Computed values

## FeSi-type RuSi [P2_13]
HSE06 results
calculated VBM–CBM gap: 0.7 eV
experiment: band gap = 0.31 eV (activated resistivity)

## monoclinic Ta2VO3(AsO4)3 [Cc]
HSE06 results
calculated VBM–CBM gap: 3.5 eV

## triclinic BiVMoO7 [P-1]
HSE06 results
calculated VBM–CBM gap: 2.7 eV

## tetragonal SrO2 [I4_1/acd]
HSE06 results
calculated VBM–CBM gap: 5.3 eV